{"compound": "MnFe5", "space_group": "P4/mmm", "method": "DFT (r2SCAN)", "net moment [μB per atom]": 0.00}
{"compound": "cubic Y2O3", "space_group": "Ia-3", "method": "DFT (r2SCAN)", "density [g/cm³]": 5.02, "cohesive energy [eV/atom]": 7.22, "experiment": "density = 5.01 g/cm³ (theoretical density), cohesive energy = 7.21 eV per atom (with the zero-point motion left in, extrapolated to 0 K, from enthalpies of formation and atomisation)"}
{"compound": "Sr2CdTeO6", "space_group": "P21/c", "method": "HSEsol", "volume [Å³ per atom]": 13.3}
{"compound": "(010)-oriented LiLaNi surface", "space_group": "Cmcm", "system": "nonmagnetic calculation", "method": "DFT (r2SCAN)", "surface energy [J/m²]": 0.49}
{"compound": "LaCoSb2", "space_group": "P4/nmm", "method": "DFT (r2SCAN)", "energy of formation [eV per atom]": -0.73}
{"compound": "Hf3Si2", "space_group": "P4/mbm", "method": "the RPA on formation and cohesion (on r²SCAN's orbitals)", "cohesive energy by the RPA [eV per atom]": 6.33, "formation energy by the RPA [eV per atom]": -0.733}
{"compound": "Mg2Cd3TeS4", "space_group": "Cmc2_1", "system": "light: lamp, lifetime: 1, gap: HSE06, bands: semilocal", "method": "AMSET (on r²SCAN's bands)", "mobility of electrons in the cell [cm²/(V s)]": 162.3, "mobility of holes in the cell [cm²/(V s)]": 7.9}
{"compound": "PrCuSn2", "space_group": "Cmcm", "method": "DFT (r2SCAN)", "volume [Å³ per atom]": 23.9}
{"compound": "CdGa4Sb4Se", "space_group": "R3m", "system": "(11-20) surface", "method": "r²SCAN+rVV10", "surface energy [J/m²]": 0.64}
{"compound": "monoclinic NaNiO2", "method": "hybrid DFT (HSE06)", "largest atomic moment [μB]": 0.88, "magnetisation [T]": 0.00, "lead of parallel spins over the best other order [meV per magnetic atom]": -1, "experiment": "ordered moment = 1 μB (monoclinic Jahn-Teller distorted layered structure, powder, for Ni, neutron diffraction)"}
{"compound": "rhombohedral BiFeO3", "space_group": "R3c", "method": "a switching path (energies and Berry phases in r²SCAN)", "ideal switching field [MV/cm]": 11.9}
{"compound": "Cu2HgSiSeS3", "space_group": "Cm", "method": "DD-r²SCANH with spin-orbit coupling", "excess of the least direct gap over the band gap by DD-r2SCANH [eV]": 0.00}
{"compound": "Fe5GaGe2", "space_group": "I4/mmm", "method": "DFT (r2SCAN)", "volume [Å³ per atom]": 12.9}
{"compound": "FeIrO4", "space_group": "I4_1md", "method": "DFT (r2SCAN)", "density [g/cm³]": 8.38, "energy above competing phases [meV/atom]": 13, "cohesive energy [eV/atom]": 5.04}
{"compound": "HgBiAs", "space_group": "C2/m", "method": "r²SCAN+rVV10", "density [g/cm³]": 10.15, "energy above competing phases [meV/atom]": 54, "cohesive energy [eV/atom]": 2.09, "states at Fermi level [per eV per atom]": 0.13}
{"compound": "gupeiite (Fe3Si)", "system": "(210) surface", "method": "DFT (r2SCAN)", "work function [eV]": 4.34}